First-principles data

With r2SCAN meta-GGA, we obtain for Cu2ZnSiSe2S2 [C2] a volume of 19.5 Å³ per atom. Calculations on chalcopyrite BeGeAs2 with derived from AMSET without the carriers' screening of phonons (r2SCAN's bands fitted to HSE06's, with spin-orbit coupling), and from the phonons' Boltzmann equation (r2SCAN+rVV10) yield a peak figure of merit with electrons at 900 K for the lattice scaled from 300 K of 0.282. With r2SCAN meta-GGA, we obtain for the Sc2GaGe (110) surface [Amm2] a surface energy of 1.25 J/m². With r2SCAN, with independent particles, we obtain for Pd4Ge [P-1] a film's extinction coefficient k at 365 nm of 2.36 and a film's refractive index n at 365 nm of 1.93. When SnSb2Te4 (R-3m) is measured, the thermal conductivity is 0.56 W/(m K) (320 K, less the electrons' part). With Boltzmann equation in the hybrid HSE06+D3, we obtain for SnSb2Te4 [R-3m] (temperature: 300) (remark: k-mesh untested) a mean lattice thermal conductivity at 300 K by the Boltzmann equation in HSE06 of 1.83 W/(m K), a lattice thermal conductivity in its worst direction at 300 K by the Boltzmann equation in HSE06 of 1.409 W/(m K) and a ratio of the best direction's lattice thermal conductivity to the worst's at 300 K by the Boltzmann equation in HSE06 of 1.44. Calculations on Pb3GeS4 [I4/mmm] with r2SCAN+rVV10 yield a volume of 24.7 Å³ per atom. With r2SCAN+rVV10, we obtain for Be2Sn2As3P [C2] a lattice thermal conductivity in its best direction at 300 K by the Boltzmann equation in r2SCAN of 25.52 W/(m K). With r2SCAN+U+rVV10 with independent particles and r2SCAN+U+rVV10's gap, we obtain for Cs2KMoBr6 [Fm-3m] a Abbe number of 20.6 and an electronic permittivity by independent particles of 3.38.